Simulation summary

When Mo2SeTe3 (space group P3m1) (+1.5% biaxial strain in the (0001) plane, other dimensions held) is calculated with rev-vdW-DF2 (remark: doubtful), the total energy per atom referenced to zero strain is 5.282 meV per atom.
We ran PET-OMAD-S (machine-learned potential) on monoclinic Hf2 Ir1 Si4 Ti1 (space group Pm) (-1.5% axial strain in the [010] direction) and found that its volume per atom is 15.4 Å³/atom.
In the lab, ZrSi (Cmcm) shows a = 3.764, b = 9.917, c = 3.748 Å (diffraction, on the paper's own axes). In the lab, ZrSi (B27 orthorhombic, Pnma) shows a density of 5.56 g/cm³. When beta-zirconium monosilicide (space group Cmcm) is calculated with r2SCAN meta-GGA, the mass per unit volume is 5.623 g/cm3, the mean distance to the closest neighbouring atom is 2.591 Å, the unit-cell edge length a is 3.773 Å, the lattice constant b is 9.945 Å, the lattice constant c is 3.756 Å and the minimum Zr–neighbor distance d_min is 2.744 Å.
We ran DFT (PBE) on an ultrathin sheet of Sb1 Sc1 Se1 Te2 (remark: doubtful) and found that its electron affinity (EA) is 3.58 eV.
When hexagonal Ga1 In1 Se1 Te1 (space group P-6m2) is calculated with PET-OMat-S+D3(BJ) (machine-learned potential), the bulk modulus B is 28 GPa.
We ran rigid-ion Morse (force field) on rock-salt SrO (space group Fm-3m) (+2% uniaxial strain along [001]) and found that its total energy per atom referenced to zero strain is 3.164 meV per atom and its uniaxial normal stress (compression negative) is 2.858 GPa.
We ran PET-MAD-S 1.6 (machine-learned potential) on rhombohedral S7 Se1 Sn4 (space group R3m) ((10-10) plane strained biaxially by -1.6%) and found that its total energy per atom referenced to zero strain is 3.838 meV per atom and its direction-averaged in-plane stress σip (positive for tension) is -1.632 GPa.
When rhombohedral As1 I1 Mg2 (space group R3m) (-3% axial strain in the [11-20] direction) is calculated with MACE-MPA-0 (machine-learned potential), the lowest zone-centre optic mode frequency (negative when imaginary) is 45.51 cm-1.
We ran DFT (PBEsol) on cubic rubidium aluminate (RbAlO2) (space group Fd-3m) ((111) biaxial strain, ε∥ = +1.6%, ε⊥ = 0) (remark: doubtful) and found that its directionally averaged hole effective mass (harmonic mean) is 1.502 mₑ.
We ran WC on monoclinic N2 Ti1 Zr3 (space group Pm) (remark: doubtful: it includes the strain energy of another functional's geometry) and found that its ΔE vs. Amm2 order is -0.025 meV per atom.
We ran DFT (PBE) on rhombohedral Cd1 Hg1 S2 (space group R3m) and found that its lowest zone-centre optic mode frequency (negative when imaginary) is 32.93 cm-1.
When monoclinic Be1 Mg3 O4 (space group Cm) is calculated with DFT (PBE), the mean bond length between the Mg site and its 4 nearest neighbours is 1.973 Å.